{"formula": "Pt", "sg": "Fm-3m", "xc": "PBEsol", "volume [Å³ per atom]": 15.0, "experiment": "volume = 15.08 Å³/atom (diffraction)"}
{"formula": "α-SnO", "sg": "P4/nmm", "case": "-3% uniaxial strain along [110], other dimensions held", "xc": "HSE06+D3(BJ)", "remark": "without LO-TO splitting", "highest optical phonon frequency at Γ [cm⁻¹]": 551}
{"formula": "Zn3CaS2Se2", "sg": "R3m", "xc": "DD-r2SCANH", "calculated VBM–CBM gap [eV]": 2.82}
{"formula": "Pd2YLa", "sg": "P4/mmm", "xc": "optPBE-vdW", "DOS within ~0.2 eV of EF [states/eV per atom]": 0.840, "average electron speed at the Fermi level [10⁵ m/s]": 4.486}